Q: What does r2SCAN+rVV10 give for BiPtI in P4$_2$/mmc?
A: The elastic shear modulus is 13 GPa and the E is 34 GPa.

Q: What does r²SCAN give for SrAg$_4$Sb$_2$ in R-3m?
A: The elastic shear modulus is 13 GPa and the E is 36 GPa.

Q: What does r²SCAN give for Ti6InPb in Fm-3m?
A: The elastic shear modulus is 55 GPa and the E is 141 GPa.

Q: What does r²SCAN give for Ti$_3$Mo$_3$Si$_2$B in P-62m?
A: The elastic shear modulus is 106 GPa and the E is 271 GPa.

Task: estimate the r²SCAN result for Fe$_8$Ga$_2$C in Cmmm.
Answer: elastic shear modulus 49 GPa and E 133 GPa

Task: estimate the r²SCAN result for Ce3PbB in Pm-3m.
Answer: elastic shear modulus 34.1 GPa and E 71 GPa

Q: What does GGA-PBE give for Pd$_3$Si in Pnma?
A: The elastic shear modulus is 43.2 GPa and the E is 119 GPa.

Q: What does r²SCAN give for TiCu4Al in F-43m?
A: The elastic shear modulus is 63 GPa and the E is 165 GPa.

Task: estimate the GGA-PBE result for NbAlB in Cmcm.
Answer: elastic shear modulus 122.6 GPa and E 300 GPa

Task: estimate the r2SCAN+rVV10 result for MnCoAs in P-62m.
Answer: elastic shear modulus 65 GPa and E 170 GPa

Q: What does r²SCAN give for K$_2$Ba$_4$W$_2$O$_{11}$ in P1?
A: The elastic shear modulus is 26 GPa and the E is 67 GPa.

Task: estimate the r²SCAN result for MnAlSi in Fdd2.
Answer: elastic shear modulus 110 GPa and E 253 GPa

Task: estimate the r²SCAN result for L10 PdZn in P4/mmm.
Answer: elastic shear modulus 61 GPa and E 162 GPa

Q: What does GGA-PBE give for InAlO$_3$ in R3c?
A: The elastic shear modulus is 94 GPa and the E is 238 GPa.

Experimentally, CrB2 (P6/mmm) has a shear modulus of 175 GPa (single crystal, 300 K, rectangular parallelepiped resonance) and a Young's modulus of 540 GPa.
Q: What does r²SCAN give for AlB2-type CrB$_2$?
A: The elastic shear modulus is 198 GPa and the E is 461 GPa.

Q: What does r2SCAN+U give for Na$_2$CoO$_3$ in C2/m?
A: The elastic shear modulus is 73.6 GPa and the E is 182 GPa.

Q: What does r²SCAN give for B2 AuZn in Pm-3m?
A: The elastic shear modulus is 21 GPa and the E is 61 GPa.

Q: What does r²SCAN give for Na2CrO4 in Cmcm?
A: The elastic shear modulus is 22.2 GPa and the E is 57 GPa.

Task: estimate the r2SCAN+rVV10 result for CrSn$_2$TaO$_6$ in R3.
Answer: elastic shear modulus 29 GPa and E 71 GPa

Q: What does r²SCAN give for BaCaAlF$_7$ in C2/m?
A: The elastic shear modulus is 31 GPa and the E is 81 GPa.

Task: estimate the r2SCAN+rVV10 result for PbMgTi2O6 in R-3.
Answer: elastic shear modulus 42 GPa and E 102 GPa

Task: estimate the r²SCAN result for V$_2$ZnC MAX phase.
Answer: elastic shear modulus 110 GPa and E 273 GPa

Task: estimate the r2SCAN+rVV10 result for Cs2In3Sb3Te in Cm.
Answer: elastic shear modulus 10 GPa and E 26 GPa

Q: What does GGA-PBE give for Co$_2$FeS$_6$ in Pnnm?
A: The elastic shear modulus is 78 GPa and the E is 196 GPa.